1. Cd₅ZnO₆ (Amm2): DFT-PBEsol formation energy -1.07 eV atom⁻¹
2. TiGeO₄ (F-43m), in the SiGeO₄ lattice: PBE0 computed band-gap energy 7.88 eV
3. AlIn₄GaTe₃Se₃, sheet: HSE06@PBE computed Eg (direct) 2.271 eV
4. cubic Heusler Mn₃Ga, FM state: DFT (LDA) DOS within ~0.4 eV of EF 1.684 states/eV per atom, maximum atom-resolved spin moment 0.000 Bohr magnetons [measured: Mn3Ga (D0_22, I4/mmm): ordered moment 3.29 μB (for Mn, 2b site, total magnitude, tilted 21 deg from c-axis, neutron diffraction)]
5. L1₂-ordered Pt₃Ag, (110)-plane biaxial strain: +0.5%: WC computed band-gap energy 0.00 eV
6. rock-salt RbCl (Fm-3m): DFT-PBE computed Eg (direct) 4.834 eV [measured: band gap 8.2 eV (rocksalt, 80 K, direct, Γ15(3/2)-Γ1 interband threshold, optical absorption)]
7. wurtzite boron arsenide (P6₃mc): GW (G₀W₀@PBE) computed Eg (direct) 2.760 eV [measured: BAs (zinc blende, F-43m): smallest direct gap 4.12 eV (300 K, spectroscopic ellipsometry)]
8. SnSi2Ge3 (I-4m2): DFT-r2SCAN mean atomic volume 23.6 Å³/atom
9. fcc platinum: DFT-PBE mean atomic volume 15.6 Å³/atom [measured: volume 15.08 Å³/atom (diffraction)]
10. Ga₃Al₃P₅As (P3m1): MACE-MPA-0 (machine-learned potential) K0 86 GPa
11. Sc₂BiO₄I (P4/mmm): rev-vdW-DF2 orientationally averaged effective hole mass (harmonic average) 0.886 mₑ
12. monoclinic hafnium oxide (P2₁/c), -1.5% axial strain in the [100] direction: SevenNet-l3i5 (machine-learned potential) total energy per atom referenced to zero strain 1.766 meV per atom, uniaxial stress (tension positive) -3.156 GPa